Simulation summary

DFT-r2SCAN gives O5 Se1 Ti6 [P-62m] (under biaxial strain of -1% in the (10-10) plane) a lattice constant a of 5.097 Å, a lattice constant c of 5.778 Å, a density of 5.749 g/cm³, a mean distance to the nearest neighbour of 2.178 Å, a shortest distance from O to its first shell of neighbours of 2.136 Å and a longest distance from O to its first shell of neighbours of 2.299 Å. DFT-r2SCAN predicts that the cobalt silicide CoSi2 [I4/mcm] has a lattice constant a of 5.435 Å, a lattice constant c of 4.802 Å, a density of 5.389 g/cm³, a mean distance to the nearest neighbour of 2.373 Å and a mean distance from Co to its 10 nearest neighbours of 2.378 Å. When CoSi2 (fluorite, Fm-3m) is measured, the density is 4.94 g/cm³ (pycnometry). DFT-r2SCAN predicts that the tungsten molybdenum nitride WMo5N3 [P3m1] has a lattice constant a of 2.879 Å, a lattice constant c of 15.01 Å, a density of 10.88 g/cm³ and a mean distance to the nearest neighbour of 2.147 Å. DFT-PBEsol gives TiPtSi [Pnma] a lattice constant a of 6.302 Å, a lattice constant b of 3.779 Å, a lattice constant c of 7.327 Å, a density of 10.32 g/cm³ and a mean distance to the nearest neighbour of 2.463 Å. In the lab, it shows a = 6.336, b = 3.802, c = 7.337 Å (powder XRD, on the paper's own axes).